| formula | space group | case | theory | result | measured |
|---|---|---|---|---|---|
| SV5W4 | Cmcm | - | r2SCAN | B0 240 GPa | - |
| CaGa4O7 | P21/m | - | r2SCAN | volume 12.2 Å³/atom | CaGa4O7 (C2/c): volume 13.36 Å³/atom (diffraction) |
| Ca16Y24ZnGe23 | Amm2 | - | r2SCAN | E_form -0.81 eV/atom | - |
| Cs4Ni2STe5 | P1 | - | r2SCAN+rVV10 | magnetic moment 0.00 Bohr magnetons per atom | - |
| Mg3FeSi4O12 | Pm | - | r2SCAN+U | B0 260 GPa | - |
| Bi2C3N6 | R-3c | - | HSE06 | calculated smallest direct gap 2.92 eV; calculated energy gap including spin-orbit interaction 1.84 eV | - |
| SrLaAlTiO6 | R3 | - | r2SCAN | E_form -3.53 eV/atom | - |
| C3UZr2 | Immm | (103) surface plane | RPBE | RPBE adsorption energy of N -0.96 eV | - |